Calculated properties

Compound & Symmetry & System & Functional & Result & measured \\
\hline
monoclinic potassium trifluoromethoxide (KCOF$_{3}$) & P2$_{1}$/c, no. 14 & - & HSE06 & calculated bandgap 8.83 eV & - \\
tetragonal barium phosphide (Ba$_{3}$P$_{2}$) & I-42d, no. 122 & - & HSE06 & calculated E$_{g}$^SOC 0.65 eV & - \\
Pt2Se3 & R-3m & (0001) surface & r²SCAN+rVV10 & surface energy σ 0.22 J/m2 & - \\
rhombohedral GaPSZn(11-20) slab & R3m, no. 160 & - & r²SCAN+D3 & ionization energy (IE) calculated with a semilocal XC functional 5.75 eV; electron affinity (semilocal DFT) 3.47 eV & - \\
hexagonal B$_{3}$Ru$_{2}$ & P6$_{3}$/mmc, no. 194 & - & r2SCAN & volume 9.4 Å^3/atom & volume = 9.36 Å³/atom (diffraction) \\
hexagonal AlN$_{2}$Y$_{3}$ & P6$_{3}$/mmc, no. 194 & - & r²SCAN+rVV10 & mass density 4.87 g cm⁻³; ΔE vs. competing phases 124 meV atom⁻¹; energy of cohesion 5.80 eV/atom; DOS at the Fermi level 0.34 per eV per atom & - \\
triclinic C$_{16}$O$_{48}$Ti$_{7}$V & P-1, no. 2 & - & r2SCAN & volume 11.5 Å^3/atom & - \\
NbNi3 & Pmmn & (001) surface & RPA, on RPBE's structures & E$_{ads}$^RPA(CO) -1.11 eV & - \\